DFT results

We ran HSE06 on CaP3 (C2/m) (on the lattice of BaP3) and found that its mean distance to the nearest neighbour is 2.451 Å and its mean distance from the Ca site to its 10 nearest neighbours is 3.401 Å.
We ran r2SCAN on GaAl4Sb2As3 (R3m) and found that its density is 4.222 g/cm³, its mean distance to the nearest neighbour is 2.509 Å, its lattice constant a is 4.156 Å, its lattice constant c is 50.95 Å and its mean distance from the Sb site to its 4 nearest neighbours is 2.613 Å.
When CaCuF₆ (R3̄, No. 148) (+0.8% isotropic strain within the (0001) plane) is calculated with r²SCAN+D3(BJ)-ATM, the calculated band gap is 0.0 eV.
We ran PBEsol on NaBaSrO₆I (F4̄3m, No. 216) and found that its static dielectric constant is 25.
When LaZnSi₃ (I4̄m2, No. 119) is calculated with BEEF-vdW, the volume is 19 Å³/atom.
In the lab, AgNO3 (Pbca) shows a formation enthalpy of -124 kJ/mol (298 K). When AgNO3 (R3c) is calculated with MS0, the formation energy is -0.2 eV/atom.
When zinc-blende InP ([001], [110] shear strain component = +1.8%) is calculated with HSEsol, the lowest optical phonon at the zone centre (negative if imaginary) is 307.2 cm⁻¹.
When Pb₂CGe (P6₃mc, No. 186) is calculated with N12, the volume is 25 Å³/atom.
We ran r2SCAN on NbNi (P4/mmm) (on the lattice of VNi) and found that its mean distance to the nearest neighbour is 2.498 Å and its mean distance from the Nb site to its 12 nearest neighbours is 2.540 Å.
When GaAlBP₃ (P3m1, No. 156) is calculated with PET-MAD-S 1.6 (machine-learned potential), the shear modulus (Hill average) is 65.46 GPa, the Young's modulus (Hill average) is 160.6 GPa, the elastic constant C11 is 179.6 GPa, the elastic constant C12 is 51.79 GPa, the elastic constant C13 is 45.23 GPa and the elastic constant C33 is 242.5 GPa.
We ran PBEsol on VIr₂Ga (Fm3̄m, No. 225) and found that its lowest optical phonon at the zone centre (negative if imaginary) is 115.6 cm⁻¹.
When Ti3TaNb2W3Al3 (Cmm2) is calculated with PET-OMAD-S (machine-learned potential), the volume is 16 Å³/atom.
We ran r2SCAN on LaPt₂Zn₃ (P6/mmm, No. 191) and found that its resistivity at 300 K is 13 μΩ cm.
In the lab, unstrained MnO (Fm-3m) shows a band gap of 3.6 eV. We ran PBEsol+DMFT on MnO (Cmc21) (-3% biaxial strain in the (001) plane) and found that its calculated band gap is 2.2 eV.
We ran r²SCAN+D3(BJ) on HfTi₄S₄Se₆ (P3m1, No. 156) (uniaxial [11̄00] strain of -3.6%) (remark: without LO-TO splitting) and found that its highest zone-center phonon is 381 cm-1.
We ran PBEsol on Mg₄SnTe₅ (Immm, No. 71) and found that its bulk modulus is 49 GPa.
We ran optB88-vdW on C₂Cl₄S₂ (P2₁/c, No. 14) (external pressure of 6 GPa) (remark: without LO-TO splitting) and found that its highest zone-center phonon is 829 cm-1.
When Cr₃MnGa₂ (P4mm, No. 99) is calculated with r2SCAN, the volume is 12 Å³/atom.
When CaInSiH (P3m1, No. 156) is calculated with PET-MAD-S 1.6 (machine-learned potential), the shear modulus (Hill average) is 31.74 GPa, the Young's modulus (Hill average) is 78.97 GPa, the elastic constant C11 is 118.8 GPa, the elastic constant C12 is 43.46 GPa, the elastic constant C13 is 24.02 GPa and the elastic constant C33 is 67.23 GPa.
When Ga₃AlAs₂Sb₂ (R3m, No. 160) (uniaxial [11̄00] strain of +1%) is calculated with HSE06, the calculated smallest direct gap is 0.185 eV.
When InGaB₂Sb₄ (Amm2, No. 38) is calculated with AM05, the formation energy is 0.3 eV/atom.
When LaAgAs (P63/mmc) is calculated with HISS, the calculated band gap is 0.0 eV.
We ran HSE06 on CaLaPdZn (F4̄3m, No. 216) and found that its calculated band gap is 0.0 eV.
We ran HSE06 on Sr2Ru4Ge2AsP (Amm2) (+2% biaxial strain in the (100) plane) and found that its lowest optical phonon at the zone centre (negative if imaginary) is 102.8 cm⁻¹.
When WRuAg₂ (Ama2, No. 40) is calculated with r2SCAN, the formation energy is 0.6 eV/atom.
When Ba₂CaSnTe₄ (P2/m, No. 10) is calculated with HISS+SOC, the calculated band gap is 2.0 eV.
We ran HSE06 on LuCuSi (P63mc) (+3% biaxial strain in the (0001) plane, other dimensions held) and found that its calculated band gap is 0.0 eV.
We ran r2SCAN on PbSnSSe (P2/m, No. 10) (-0.8% isotropic strain within the (010) plane) and found that its longest distance from S to its first shell of neighbours is 3.030 Å and its strain normal to the (010) plane is 0.680 %.
When KTaF6 (R-3) (on the lattice of TlTaF6) is calculated with PBEsol, the mean distance to the nearest neighbour is 2.022 Å and the mean distance from the K site to its 6 nearest neighbours is 2.790 Å.
We ran TM on CaMn2As2 (P-3m1) (+3% biaxial strain in the (0001) plane) (remark: not the ground state) and found that its volume is 19 Å³/atom.
We ran PBEsol on ScCo4Zn (F-43m) (+4.5% uniaxial strain along [111], other dimensions held) and found that its lowest optical phonon at the zone centre (negative if imaginary) is 113.2 cm⁻¹.
We ran MS0 on NaLi₃Sn₂O₆ (P1, No. 1) and found that its hole mass (harmonic mean over directions) is 2.322 m_e.